Computed values

[DFT (r2SCAN)] InGa3, (100) film, about 8 Å thick ({110} on the underlying tetragonal axes): density of states within about 0.2 eV of the Fermi level = 0.358 states/eV per atom
[DFT-LDA] brownmillerite In2Sr2O5 (No. 46), K-for-Sr substitution (K_Sr), 25% K substitution (remark: doubtful): net spin moment of the cell = 0.484 μB, largest spin moment on one atom = 0.121 μB
[DFT (PBEsol)] CuNaRbAs (No. 11) (remark: doubtful): mean electronic relative permittivity = 8.393, long-wavelength refractive index (mean over directions) = 2.897
[HISS+SOC] (100)-oriented ZnHgTe2 surface (No. 31), 4.4 Å slab: calculated band gap = 2.60 eV
[HSEsol] Co2Y3, film, in (0001) orientation,, slab thickness of about 12 Å: calculated band gap = 0.00 eV
[hybrid DFT (HSE06)] ReYbBa2O6 (No. 225), neutral Yb vacancy defect (Vac_Yb), 40-atom simulation cell, with respect to the elemental phases (remark: doubtful: it includes the strain energy of another functional's geometry): formation energy = 3.15 eV
[hybrid DFT (HSE06)] Cu2SiS3 (No. 43): calculated smallest direct gap = 2.179 eV; vs experiment: Cu2SiS3 (Cc): band gap = 2.56 eV (powder)
[DFT (r2SCAN)] Cs2MoOBr5 (I4mm), (100) surface, 11.2 Å film: net magnetic moment = 0.11 μB/atom
[DFT (r2SCAN)] Ga6ZrHf (No. 123), neutral Ga vacancy defect (Vac_Ga) (next to 8 Ga and 4 Hf), 32-atom simulation cell, with respect to the elemental phases: formation energy = 0.05 eV
[r2SCAN+SOC] Mo2Ta (No. 164), neutral Ta vacancy defect (Vac_Ta), Mo-rich case, periodic cell with 36 atoms (remark: doubtful: it includes the strain energy of another functional's geometry): formation energy = 4.15 eV
[DFT (r2SCAN)] (100)-oriented Sr4Sb2N surface (No. 139), 5.0 Å slab: mean distance to the nearest neighbour = 2.789 Å, distance between the film's outermost nuclei = 3.266 Å, shortest distance between two atoms = 2.504 Å
[DFT (r2SCAN)] CdRb2Cl2Br2 (No. 139), Te-for-Br substitution (Te_Br), substituted fraction x = 1/10: net spin moment of the cell = 1 μB, largest spin moment on one atom = 0.549 μB
[mBEEF] SrPdAl3 (I4mm), (100) surface, 8.7 Å film: work function = 3.84 eV
[hybrid DFT (HSE06)] (11-20)-oriented CuCs5Sb2 surface (No. 166), 15.9 Å slab: calculated smallest direct gap = 0.725 eV
[DFT (PBEsol)] Al4Ga3P2As5 (No. 119), neutral P-on-Ga antisite defect (P_Ga) (next to 2 As and 2 P), simulation box of 28 atoms: mean outward shift of the defect site's first shell of neighbours = 0.005 Å, largest shift of a host atom = 0.042 Å
[hybrid DFT (HSE06)] VTiO4, film, in (110) orientation,, film thickness ca. 14 Å, Miller indices {112} in the underlying tetragonal lattice, Se substitution at the outermost O positions: net magnetic moment = 0.17 μB/atom
[MACE-MPA-0 (machine-learned potential)] MoN (No. 159), Na-for-Mo substitution (Na_Mo) (site 1 of 2), substituted fraction x = 1/16: substitution energy = 1.20 eV
[MACE-MPA-0 (machine-learned potential)] Pd3Rb2S4 (No. 70): formation energy = -0.74 eV/atom
[DSH] SrSeO3 (No. 62), Zr-for-Se substitution (Zr_Se), substituted fraction x = 1/8: calculated widest gap near the Fermi level = 6.980 eV, calculated gap between filled and empty levels = 6.980 eV
[hybrid DFT (HSE06)] MgFeAlO4 (Imma) (remark: not the ground state): volume = 9.9 Å³/atom
[r2SCAN+D3(BJ)] 2H-NbSe2 (P63/mmc), Ta substituting for Nb, 1 in 8 (remark: doubtful: the cell isn't fully relaxed): density of states within about 0.4 eV of the Fermi level = 0.668 states/eV per atom
[v2-sregTM] HfTiP (P31m): density of states within about 0.4 eV of the Fermi level = 0.817 states/eV per atom
[HISS] (001)-oriented NiCa2 surface (No. 63), 9.9 Å slab: density of states within about 0.2 eV of the Fermi level = 0.525 states/eV per atom
[WC] Sc4STe5 (No. 2): density of states within about 0.4 eV of the Fermi level = 0.270 states/eV per atom
[DFT (r2SCAN)] InPdTi (No. 194): formation energy = -0.50 eV/atom
[DFT (PBEsol)] Ni2IrSc4 (No. 166): volume = 17.4 Å³/atom
[PET-OMat-S (machine-learned potential)] AuNb2C (No. 160): lowest optical phonon at the zone centre (negative if imaginary) = 83.74 cm⁻¹
[DFT (PBEsol)] Ba2Cu3O5 (Cmmm): density of states within about 0.4 eV of the Fermi level = 0.289 states/eV per atom
[TM] NbZrTe4 (No. 164), neutral H interstitial (H_i), 24-atom simulation cell, with respect to the elemental phases (remark: doubtful: it includes the strain energy of another functional's geometry): formation energy = -0.03 eV
[DFT (r2SCAN)] MoRu3Si2, (110) film, about 8 Å thick (on the ordered crystal's own axes), with Co for the outermost Ru: work function = 4.69 eV
[DFT (PBEsol)] AlSc4YN6 (No. 8), S-for-N substitution (S_N) (next to 1 Al, 3 Sc and 2 Y), substituted fraction x = 1/12: calculated gap between filled and empty levels = 0.000 eV
[DFT (PBEsol)] Al3NiPtCoZr3 (No. 143): density of states within about 0.4 eV of the Fermi level = 0.487 states/eV per atom